First-principles data

[DFT (PBE)] CoFe (space group Fd-3m): mass density = 8.363 g/cm3, average distance from each atom to its closest neighbor = 2.526 angstrom, cell parameter a = 7.144 angstrom [experimental value: CoFe (wairauite, Pm-3m): density = 8.2 g/cm³]
[PBE+D3(BJ)] VNbS2Se2 (space group P3m1): mass density = 5.345 g/cm3, average distance from each atom to its closest neighbor = 2.451 angstrom, cell parameter a = 3.295 angstrom, unit-cell edge length c = 12.09 angstrom, mean bond length between the V site and its 6 nearest neighbours = 2.436 angstrom
[PBE+D3(BJ)] ordered SnS₁.₅Se₀.₅ (space group Cm, monoclinic), P3m1 order: mass density = 4.929 g/cm3, average distance from each atom to its closest neighbor = 2.609 angstrom
[DFT (PBEsol)] AlTaC₂ (space group P3m1, trigonal): mass density = 8.113 g/cm3, average distance from each atom to its closest neighbor = 2.054 angstrom, cell parameter a = 3.520 angstrom, unit-cell edge length c = 8.847 angstrom, average Ta-site bond length (first coordination sphere) = 2.097 angstrom
[rev-vdW-DF2] germanium diselenide (GeSe₂) (space group P3̄m1, trigonal): mass density = 5.559 g/cm3, average distance from each atom to its closest neighbor = 2.590 angstrom, cell parameter a = 3.625 angstrom, unit-cell edge length c = 6.053 angstrom, mean bond length between the Ge site and its 6 nearest neighbours = 2.590 angstrom [experimental value: GeSe2 (amorphous): density = 4.22 g/cm³]
[DFT (PBEsol)] HfWTiN₃ (space group Imm2, orthorhombic): mass density = 12.22 g/cm3, average distance from each atom to its closest neighbor = 2.133 angstrom, cell parameter a = 3.045 angstrom, length of lattice vector b = 4.333 angstrom, unit-cell edge length c = 9.312 angstrom, mean bond length between the W site and its 6 nearest neighbours = 2.191 angstrom
[DFT (PBEsol)] stannite silver zinc tin sulfide: mass density = 4.927 g/cm3, average distance from each atom to its closest neighbor = 2.391 angstrom, cell parameter a = 5.474 angstrom, unit-cell edge length c = 11.88 angstrom, minimum distance from Sn to any other atom = 2.434 angstrom [experimental value: a = 5.786, c = 10.829 Å (pirquitasite, stannite type); Ag2ZnSnS4 (pirquitasite, I-4): density = 4.822 g/cm³ (X-ray density, natural mineral)]
[DFT (PBE)] RbHg₂BO₃F₂ (space group R32, rhombohedral): mass density = 4.851 g/cm3, average distance from each atom to its closest neighbor = 1.928 angstrom, cell parameter a = 5.252 angstrom, unit-cell edge length c = 25.08 angstrom, mean bond length between the Hg site and its 4 nearest neighbours = 2.241 angstrom
[DFT (PBE)] Sn₅C₃Ge₂ (space group R3m, rhombohedral): mass density = 6.026 g/cm3, average distance from each atom to its closest neighbor = 2.378 angstrom, cell parameter a = 3.606 angstrom, unit-cell edge length c = 56.87 angstrom, average Sn-site bond length (first coordination sphere) = 2.744 angstrom
[rVV10] ZnIn₂P₂Cl₂ (space group R3m, rhombohedral): mass density = 3.831 g/cm3, average distance from each atom to its closest neighbor = 2.604 angstrom, cell parameter a = 4.210 angstrom, unit-cell edge length c = 72.48 angstrom, average Cl-site bond length (first coordination sphere) = 2.880 angstrom
[DFT (PBEsol)] orthorhombic barium titanate: mass density = 6.057 g/cm3, average distance from each atom to its closest neighbor = 2.067 angstrom, cell parameter a = 3.956 angstrom, length of lattice vector b = 5.674 angstrom, unit-cell edge length c = 5.696 angstrom, minimum distance from Ti to any other atom = 1.864 angstrom [experimental value: a = 3.99, b = 5.669, c = 5.682 Å (diffraction, on the paper's own axes); BaTiO3 (P4mm): density = 6.02 g/cm³ (300 K)]
[r2SCAN meta-GGA] La₃Pd₃As₄ (space group I4̄3d, cubic): mass density = 7.680 g/cm3, average distance from each atom to its closest neighbor = 2.760 angstrom, cell parameter a = 9.639 angstrom, mean bond length between the Pd site and its 8 nearest neighbours = 2.815 angstrom